First-principles data

1. ScPd$_{2}$Si$_{2}$ [I4/mmm]: DFT (r2SCAN) bulk elastic modulus 148 GPa
2. silica [I$\bar{4}$]: DFT (PBE) ρ 1.45 g cm⁻³, formation energy ΔE$_{cp}$ relative to the most competing phases 101 meV atom⁻¹, E$_{coh}$ 6.29 eV/atom; vs experiment: SiO2 (phase not stated): density 2.65 g/cm³ (crystalline), cohesive energy 6.25 eV per atom (from heats of formation and atomization)
3. NaMnP [Pnma]: r²SCAN linear response, mean field mean-field T_N from linear-response exchange constants 881 K
4. Li2BeF4 [R-3]: hybrid DFT (HSE06) magnetic moment per atom 0.00 μB/atom
5. Cs$_{2}$KTlCl$_{6}$ [Fm$\bar{3}$m]: HSEsol mean atomic volume 33.3 Å^3/atom
6. TlCdO$_{2}$Cl [R$\bar{3}$m]: r²SCAN+rVV10 calculated difference between the minimum direct gap and the fundamental band gap of the freestanding monolayer 0.00 eV, ionisation energy of a free-standing layer 8.33 eV, vacuum level difference across the freestanding monolayer 0.00 eV, calculated ΔE$_{g}$ (free-standing 1L − bulk) 0.13 eV, net magnetic moment per unit area of a freestanding monolayer 0 μB per nm²
7. BaHfN$_{2}$(100) surface [P4/nmm], against: water: band alignment (HSE06, as a correction to r²SCAN) HSE06 driving force for photocatalytic H₂ evolution at pH 7 3.07 eV, OER driving force of photogenerated holes at pH 7 from HSE06 -1.99 eV, min(HER margin, OER margin) at pH = 7 from HSE06 -1.99 eV
8. BaZn(CN)$_{4}$ [P2/c]: DFT (r2SCAN) formation energy -0.15 eV/atom
9. Cs$_{4}$Si$_{5}$P$_{4}$S$_{6}$ [I$\bar{4}$]: r²SCAN+rVV10 formation energy -0.82 eV/atom
10. LiBaNbO$_{4}$ [P6$_{3}$]: DFT (PBE) ρ 4.03 g cm⁻³, formation energy ΔE$_{cp}$ relative to the most competing phases 52 meV atom⁻¹, E$_{coh}$ 5.98 eV/atom
11. Pt$_{3}$Tl$_{2}$ [P6$_{3}$/mmc]: DFT (r2SCAN) calculated band gap 0.00 eV; vs experiment: band gap 0 eV (a metal, no gap)
12. cubic Laves phase ThMg$_{2}$: linear response in PBEsol electron-phonon coupling constant λ 0.62
13. PaAu$_{2}$ [P6/mmm]: DFT (r2SCAN) magnetic moment per atom 0.00 μB/atom
14. Sc$_{2}$O$_{2}$(SO$_{4}$) [C2/c]: r²SCAN+rVV10 formation energy -2.83 eV/atom
15. K$_{2}$Ni$_{4}$P$_{3}$ [Amm2]: r²SCAN+rVV10 mean atomic volume 19.3 Å^3/atom
16. AgHg2InSe4 [I-42m]: r²SCAN+rVV10 ρ 6.89 g cm⁻³, formation energy ΔE$_{cp}$ relative to the most competing phases 13 meV atom⁻¹, E$_{coh}$ 2.63 eV/atom
17. CoCaSrH5 [Imm2]: DFT (r2SCAN) mean atomic volume 11.8 Å^3/atom
18. Cu3Mg4ThO12 [Im-3]: DFT (r2SCAN) (remark: the magnetic order is undecided) magnetic moment per atom 0.15 μB/atom
19. calcium hexafluorotitanate [Fm$\bar{3}$m]: r²SCAN0 calculated lowest direct bandgap 8.42 eV, ρ 2.43 g cm⁻³, formation energy ΔE$_{cp}$ relative to the most competing phases -62 meV atom⁻¹
20. NdMg$_{5}$Pt$_{3}$ [Amm2]: DFT (r2SCAN) formation energy -0.79 eV/atom
21. GaAlP2 [Pmc21]: r²SCANh magnetic moment per atom 0.00 μB/atom
22. AgAl$_{3}$As$_{2}$Se$_{2}$ [P$\bar{4}$m2]: DFT (r2SCAN) magnetic moment per atom 0.00 μB/atom
23. Cs2PdBi2 [P4/mmm]: DFT (PBE) magnetic moment per atom 0.03 μB/atom
24. Li2MgGeS4 [I-4]: DFT (r2SCAN) magnetic moment per atom 0.00 μB/atom
25. Sr$_{2}$LuAlO$_{5}$ [Ima2]: DFT (r2SCAN) magnetic moment per atom 0.00 μB/atom
26. CaPtAs [I4$_{1}$md]: DFT (r2SCAN) formation energy -1.15 eV/atom
27. MoFeB [Pnma]: DFT (r2SCAN) ρ 8.57 g cm⁻³, E$_{coh}$ 5.83 eV/atom, total density of states (TDOS) at E$_{F}$ 0.58 per eV per atom
28. Cu$_{2}$NiSnO$_{4}$ [P2/m]: r²SCAN+U calculated lowest direct bandgap 1.01 eV
29. Li$_{5}$Ta$_{3}$S$_{10}$ [Cm], ISPIN = 1: DFT (r2SCAN) formation energy -1.25 eV/atom
30. NaCaVO4 [Cmcm]: DFT (r2SCAN) magnetic moment per atom 0.00 μB/atom
31. cadmium telluromolybdate [P$\bar{4}$2$_{1}$m]: hybrid DFT (HSE06) calculated band gap 4.32 eV; vs experiment: band gap 3.59 eV (tetragonal)
32. Mg(OH)F [Pnma]: DFT (PBE) formation energy -2.41 eV/atom